Calculated properties

Calculations on cubic ZrNiZnIn [F$\bar{4}$3m, No. 216] with r2SCAN yield a mean atomic volume of 16.4 Å³ per atom.
Calculations on trigonal NaYPuCl$_6$ [P$\bar{3}$1c, No. 163] with r2SCAN+U yield a mean atomic volume of 28.8 Å³ per atom.
Calculations on cubic CaLaCuAl [F$\bar{4}$3m, No. 216] with r2SCAN yield a mean atomic volume of 25.4 Å³ per atom.
With r2SCAN+U, we obtain for trigonal NaNiInCl$_6$ [P$\bar{3}$1c, No. 163] a mean atomic volume of 23.9 Å³ per atom.
Calculations on CrAsF [Pc] with r2SCAN+rVV10 yield a mean atomic volume of 16.6 Å³ per atom.
With r2SCAN, we obtain for RbAlH2 [Pnma] a mean atomic volume of 21.0 Å³ per atom.
Calculations on rhombohedral Y$_9$InSi$_3$S$_{21}$ [R3, No. 146] with r2SCAN yield a mean atomic volume of 21.2 Å³ per atom.
With r2SCAN, we obtain for tetragonal CaLa$_4$Zn$_5$ [P4/mmm, No. 123] a mean atomic volume of 26.1 Å³ per atom.
With r2SCAN+rVV10, we obtain for monoclinic K$_3$Lu$_2$As$_3$ [P2$_1$/m, No. 11] a mean atomic volume of 33.8 Å³ per atom.
Calculations on triclinic AgMnTe$_2$ [P1, No. 1] with r2SCAN+rVV10 yield a mean atomic volume of 26.7 Å³ per atom.
With r2SCAN, we obtain for tetragonal YAgAu [P4/mmm, No. 123] a mean atomic volume of 21.0 Å³ per atom.
Calculations on orthorhombic VPd$_4$Pt$_3$ [Immm, No. 71] with r2SCAN yield a mean atomic volume of 14.8 Å³ per atom.
With r2SCAN, we obtain for orthorhombic ScPtGa$_4$ [Cmcm, No. 63] a mean atomic volume of 17.2 Å³ per atom.
Calculations on orthorhombic TiW$_5$Cr$_6$ [Immm, No. 71] with r2SCAN yield a mean atomic volume of 13.7 Å³ per atom.
Calculations on orthorhombic SrMg$_2$Pt [Cmcm, No. 63] with r2SCAN yield a mean atomic volume of 24.9 Å³ per atom.
With r2SCAN, we obtain for monoclinic KZnBP$_2$O$_8$ [C2/c, No. 15] a mean atomic volume of 13.0 Å³ per atom. As measured, it has a volume of 13.04 Å³/atom (diffraction).
Calculations on orthorhombic RbHgPuS$_3$ [Cmcm, No. 63] with r2SCAN+rVV10 yield a mean atomic volume of 27.4 Å³ per atom.
Calculations on monoclinic Rb$_6$Au$_3$IBr$_2$ [C2/m, No. 12] with r2SCAN+rVV10 yield a mean atomic volume of 41.6 Å³ per atom.
Calculations on orthorhombic V$_2$Ni$_8$B [Immm, No. 71] with r2SCAN yield a mean atomic volume of 10.5 Å³ per atom.
Calculations on Cs4In3PuBr12 [Im-3m] with r2SCAN+rVV10 yield a mean atomic volume of 38.0 Å³ per atom.
Calculations on rhombohedral Sr$_2$MgSbO$_6$ [R$\bar{3}$, No. 148] with r2SCAN yield a mean atomic volume of 12.8 Å³ per atom.
Calculations on triclinic C$_{14}$H$_{13}$ClO$_4$ [P$\bar{1}$, No. 2] with r2SCAN+rVV10 yield a mean atomic volume of 9.6 Å³ per atom.
Calculations on Na2Ag2HfSe4 [C2/m] with r2SCAN yield a mean atomic volume of 23.3 Å³ per atom.
Calculations on orthorhombic Hf$_2$Co$_2$Al [Immm, No. 71] with r2SCAN yield a mean atomic volume of 15.5 Å³ per atom.
Calculations on PrDyS3 [Pnma] with r2SCAN yield a mean atomic volume of 23.0 Å³ per atom.
With r2SCAN, we obtain for FeNi2Au [Pmmm] a mean atomic volume of 12.7 Å³ per atom.
With r2SCAN, we obtain for cubic Ca$_2$CrH$_6$ [Fm$\bar{3}$m, No. 225] a mean atomic volume of 10.3 Å³ per atom.
With r2SCAN, we obtain for rhombohedral CaCu$_9$Ag$_2$ [R$\bar{3}$m, No. 166] a mean atomic volume of 14.0 Å³ per atom.
With r2SCAN, we obtain for orthorhombic LaMgSi [Pnma, No. 62] a mean atomic volume of 24.4 Å³ per atom.
With r2SCAN, we obtain for Li4Sc3Se8U [R-3m] a mean atomic volume of 21.6 Å³ per atom.
Calculations on monoclinic ZnVMoO$_4$ [C2/c, No. 15] with r2SCAN+U yield a mean atomic volume of 11.3 Å³ per atom.
Calculations on cubic TiMnIrZn [F$\bar{4}$3m, No. 216] with r2SCAN yield a mean atomic volume of 14.3 Å³ per atom.